DFT results

Measurements on unstrained TiO2 (rutile, P42/mnm) find a smallest direct gap of 3.2 eV. We ran PBE on rutile titanium(IV) oxide (+1.2% biaxial strain in the (100) plane) and found that its calculated smallest direct gap is 1.886 eV.
We ran r²SCAN on an ultrathin sheet of vanadium(IV) sulfide (VS₂) and found that its mean in-plane Young's modulus of the sheet is 100.0 N/m and its largest spin moment on one atom is 0.931 μB.
We ran MS2 on CoCuAl (space group I4mm) and found that its volume is 11.5 Å³/atom.
We ran LDA+U on SrFe₂P₄O₁₄ (space group P1̄) (spins alternating (001) planes) and found that its net magnetic moment is 0.00 μB/atom.
We ran PBE on PdPt₂Ni (space group Pmmm) (-3.6% uniaxial strain along [010], other dimensions held) and found that its mean distance to the nearest neighbour is 2.656 Å, its shortest distance from Pd to its first shell of neighbours is 2.713 Å and its longest distance from Pd to its first shell of neighbours is 2.767 Å.
We ran PBE on RbYS2 (space group R-3m) (+2% biaxial strain in the (11-20) plane, other dimensions held) and found that its lowest optical phonon at the zone centre (negative if imaginary) is 63.15 cm⁻¹.
When cubic SrTiO3 (space group Pm-3m) (+1% biaxial strain in the (001) plane, other dimensions held) is calculated with PBE, the energy relative to the unstrained cell is 2.743 meV/atom and the mean in-plane stress, positive in tension is 3.862 GPa.
We ran rVV10 on RuBN₂ (space group P6̄m2) (on the lattice of FeBN2) and found that its mean distance to the nearest neighbour is 1.632 Å and its mean distance from the Ru site to its 3 nearest neighbours is 1.632 Å.
We ran MS2 on CdRuP₂ (space group R3m) (remark: doubtful: the average over energy may be far from the value at the Fermi level itself, and can even change the other way) and found that its density of states within about 0.2 eV of the Fermi level is 0.788 states/eV per atom.
Measurements on PtS2 (P-3m1) find a highest zone-centre phonon of 343 cm⁻¹ (film, Raman). We ran PET-MAD-S 1.6+D3(BJ) (machine-learned potential) on platinum disulphide (PtS₂) (space group P3̄m1) (-0.8% biaxial strain in the (0001) plane) (remark: doubtful: it relaxed to a cell whose proportions differ from the given one's by over 8%; without LO-TO splitting) and found that its highest zone-center phonon frequency is 357 cm-1.
We ran MACE-MPA-0 (machine-learned potential) on CoPdCu (space group P3m1) and found that its lowest optical phonon at the zone centre (negative if imaginary) is 91.84 cm⁻¹.
When CdZn2Te3 (space group P3m1) is calculated with GW (G0W0@PBE), the calculated smallest direct gap is 1.399 eV.
We ran PBEsol on TiCuNiAl (space group P4mm) and found that its resistivity times mean free path, ρλ (in the basal plane) is 6.895 10⁻¹⁶ Ω m² and its resistivity times mean free path, ρλ (along c) is 16.18 10⁻¹⁶ Ω m².
When FeCo₂Ni (space group P4/mmm) (-1% uniaxial strain along [100]) is calculated with PBE, the density of states within about 0.2 eV of the Fermi level is 0.917 states/eV per atom, the spin polarisation near the Fermi level is -47.65 % and the largest spin moment on one atom is 2.520 μB.
We ran PET-MAD-S 1.6 (machine-learned potential) on GeSi₂ (space group C2/m) (+1.5% biaxial strain in the (001) plane) and found that its energy relative to the unstrained cell is 4.390 meV/atom and its mean in-plane stress, positive in tension is 2.236 GPa.
We ran PBEsol on Fe₂Co₃Ni₃ (space group P4̄m2) and found that its density of states within about 0.2 eV of the Fermi level is 0.757 states/eV per atom, its spin polarisation near the Fermi level is -54.55 % and its largest spin moment on one atom is 2.681 μB.
When titanium monosilicide (TiSi) (space group Cmmm) (-3% uniaxial strain along [001]) is calculated with LDA, the density of states within about 0.2 eV of the Fermi level is 0.546 states/eV per atom, the energy relative to the unstrained cell is 8.400 meV/atom and the uniaxial stress, positive in tension is -6.217 GPa.
When NbTiS₄ (space group P3̄m1) is calculated with LDA, the formation energy is -1.54 eV/atom.
In the lab, ZnSe (F-43m) shows a formation enthalpy of -163 kJ/mol, or -0.8447 eV/atom (298 K). We ran r2SCAN+D3(BJ) on wurtzite zinc monoselenide and found that its formation energy is -0.82 eV/atom.
When RbCuAlN₂ (space group P4̄m2) (+1.5% biaxial strain in the (001) plane, other dimensions held) is calculated with PBEsol, the mean distance to the nearest neighbour is 2.185 Å, the shortest distance from Cu to its first shell of neighbours is 1.965 Å and the longest distance from Cu to its first shell of neighbours is 1.965 Å.
We ran r²SCAN on dicalcium cuprate (Ca₂CuO₃) (space group Immm) (+2.4% shear strain between [001] and [100]) and found that its density of states within about 0.2 eV of the Fermi level is 0.115 states/eV per atom, its energy relative to the unstrained cell is 1.113 meV/atom and its shear stress is 1.186 GPa.
We ran PBEsol on Ga₄Al₂N₅P (space group P3m1) (remark: doubtful: it includes the strain energy of another functional's geometry) and found that its formation energy is -0.65 eV/atom.
We ran r²SCAN on ordered In₀.₅Al₀.₅P₀.₂₅Sb₀.₇₅ (space group R3m) and found that its density of states within about 0.2 eV of the Fermi level is 0.028 states/eV per atom.
When SiZrO₄ (space group Cmmm) is calculated with PBEsol, the lowest optical phonon at the zone centre (negative if imaginary) is 135.6 cm⁻¹.